According to r2SCAN+rVV10, CH5B5 (P-1, No. 2) has a formation energy per atom of -0.1 eV atom⁻¹. According to r2SCAN, quasi-harmonic to first order, marcasite-type P2Ru has a mean linear thermal expansion coefficient at room temperature from r2SCAN of 5.1 ×10⁻⁶ K⁻¹, a linear thermal expansivity α averaged from 300 K to 1000 K using the r2SCAN meta-GGA of 5.9 ×10⁻⁶ K⁻¹ and a r2SCAN-calculated mean Grüneisen constant at room temperature of 1.27. At the vdW-DF-cx level, IO2Ta (Cmcm, No. 63) shows a formation energy per atom of -2.2 eV atom⁻¹. At the r2SCAN level, S4Sc3Zr2 (P-3m1, No. 164) shows a crystallographic density Dx of 4.43 g/cm3, a decomposition energy (negative if stable) of 30 meV/atom, a cohesive energy of the solid of 5.72 eV atom⁻¹ and a density of states at the Fermi energy of 0.50 per eV per atom. At the r2SCAN level, Ga26N25Na8 (P3m1, No. 156) (wavelength: 1064, thickness: 10) shows a reflectivity difference ΔR between polarisations at λ = 1064 nm of 39 points, a ⟨σ_abs⟩/V over the 400–700 nm band for a small sphere in H₂O of 9.7 μm² per μm³, a ⟨σ_abs⟩/V over the 700–1350 nm band for a small sphere in H₂O of 33.1 μm² per μm³ and a ⟨ε2^inter⟩ (λ = 800–2500 nm) of 10.6. At the PBEsol level, CGeNb2 MAX phase shows a phonon-limited resistivity along the most conductive direction at room temperature of 17.61 micro-ohm cm, an electrical resistivity anisotropy ratio (max/min) of 1.11 and an electrical resistivity of a square nanowire 8 nm wide at room temperature of 34.6 micro-ohm cm. At the an optimally tuned hybrid with spin-orbit coupling level, AgCl6Cs2Sb double perovskite shows a computed electronic band gap of 3.0 eV. At the r2SCAN+rVV10 level, ThTe2 (Pnma) shows a decomposition energy (negative if stable) of -44 meV/atom. At the a learned potential, at 300 K with vibrations, on a structure that the potential relaxed and DFT didn't level, MoZn9 (P-3m1, No. 164) shows a vibrationally corrected equilibrium volume at room temperature (machine learning interatomic potential) of 14.87 Å^3/atom. According to r2SCAN+rVV10, for the best-conducting or the mean polarisation, CuHfSi2 (P4/nmm, No. 129) has a ħω_p of the lowest plasmon (most conductive polarisation or polarisation average) of 18.83 eV. At the DD-r2SCANH with spin-orbit coupling level, Bi3Br7Te (P3m1, No. 156) shows a computed electronic band gap of 2.3 eV. According to HSE06, MgO6Sb2 (P312, No. 149) has a formation energy per atom of -1.7 eV atom⁻¹. As measured, MgO6Sb2 (P42/mnm) has a formation enthalpy of -1733 kJ/mol (at 298 K, from the Gibbs energy and entropy). According to HSE06+D3, CsAgSe (P63/mmc) has a mean atomic volume of 31 Å^3/atom. According to r2SCAN+rVV10, AgK3Se2 (R-3c, No. 167) has a static εr of 6. At the r2SCAN level, Ba2MgSi (P4/nmm) shows a crystallographic density Dx of 3.64 g/cm3 and a cohesive energy of the solid of 2.94 eV atom⁻¹. According to linear response in r2SCAN, Ba3Pb3SiSr (Imm2, No. 44) has a r2SCAN electron-phonon coupling strength of 0.20. According to r2SCAN, F2H2MgRb2 (I4/mmm, No. 139) has a formation energy per atom of -1.8 eV atom⁻¹. At the the Bethe-Salpeter equation (on r2SCAN's bands) level, Al3Co2Na5O10 (C2/m, No. 12) shows an Eb^BSE (lowest singlet exciton) of 2.716 eV, a first bright exciton energy above S1 of 1901 meV, a splitting between the lowest singlet and the first non-dark singlet of 1317 meV, a total oscillator strength f_tot of the first bright exciton of 0.53 per nm³, a first bright exciton's oscillator strength in its most strongly absorbed polarisation of 1.6 per nm³ and a ΔEST of 721.3 meV. According to r2SCAN+rVV10, CsNbN2 (I-42d) has a crystallographic density Dx of 5.05 g/cm3, a decomposition energy (negative if stable) of -225 meV/atom and a cohesive energy of the solid of 5.34 eV atom⁻¹. According to PBEsol, L12 PdPt3 has an electron-phonon-coupling-weighted log-average phonon energy of 12.2 meV, a London penetration depth λL in the clean limit of 30 nm, a clean-limit coherence length of 1302 nm and a product λ⟨ω²⟩ of EPC constant and mean square phonon frequency of 83 meV². According to r2SCAN+rVV10, AlClS4Sb2 (C2/m, No. 12) has a lowest optical phonon frequency ω_opt(Γ) of 55 cm⁻¹, a highest zone-centre vibrational frequency including the LO shift of 385 cm⁻¹ and a mean infrared-active phonon frequency of 98 cm⁻¹. According to r2SCAN, CdLiPd2 (P4/mmm, No. 123) has a computed electronic band gap of 0.0 eV. According to time-dependent r2SCAN, Ir15Li2Mo3 (Cmmm, No. 65) has a main EELS peak energy (TDDFT) of 30.3 eV. At the r2SCAN+rVV10 level, PbGeBr2Cl2 (Pm) (remark: without LO-TO splitting) shows a maximum zone-center phonon frequency (no LO-TO splitting) of 251 cm⁻¹.